DFT results

Cs2MnBr6 (Fm-3m), Mn-site Bi, 1 in 4 / B1WC / calculated widest gap near the Fermi level: 0.962 eV / calculated gap between filled and empty levels: 0.759 eV / net spin moment of the cell: 10 μB / largest spin moment on one atom: 3.389 μB
MgTa2O6 (P42/mnm), Au substituting for Ta, 1 in 8 / HSE06 hybrid DFT (remark: doubtful) / calculated widest gap near the Fermi level: 2.333 eV; vs lab value: MgTa2O6 (P42/mnm): optical gap = 4.28 eV (at an unstated temperature, from the absorption edge in transmission, on a single crystal)
Sb4STe5, As substituting for Te (site 3 of 3) in a sheet, 1 in 10 / HISS / calculated widest gap near the Fermi level: 0.617 eV / calculated gap between filled and empty levels: 0.000 eV
Cu4Ga3AlO8 (P2/m), neutral Ga vacancy (site 1 of 3), 32-atom cell / TM / calculated widest gap near the Fermi level: 1.088 eV / calculated gap between filled and empty levels: 0.000 eV